DFT results

According to r2SCAN meta-GGA, monoclinic V2CuNi (space group #12) has a volume of 12.0 Å^3/atom.

According to DFT-LDA, SbSe (space group C2/m) has a volume of 26.8 Å^3/atom.

According to MACE-MPA-0 (machine-learned potential), tetragonal YCo2BGe (space group #107) has a volume of 13.7 Å^3/atom.

At the SevenNet-0 (machine-learned potential) level, cubic MgCr5Te8 (space group #216) shows a volume of 27.7 Å^3/atom.

When TaNi2 (I4/mmm) is measured, the volume is 13.11 Å³/atom (diffraction). According to optPBE-vdW, orthorhombic TaNi2 (space group #69) has a volume of 13.4 Å^3/atom.

At the PET-MAD-S 1.6 (machine-learned potential) level, tetragonal Pb5S4Se (space group #87) shows a volume of 27.3 Å^3/atom.

At the CHGNet 0.3.0 (machine-learned potential) level, rhombohedral Li3MoO3F3 (space group #146) shows a volume of 10.9 Å^3/atom.

Experiment gives Cu2HfTe3 (C2/m) a volume of 24.42 Å³/atom (diffraction). At the MACE-MPA-0 (machine-learned potential) level, monoclinic Cu2HfTe3 (space group #12) shows a volume of 25.5 Å^3/atom.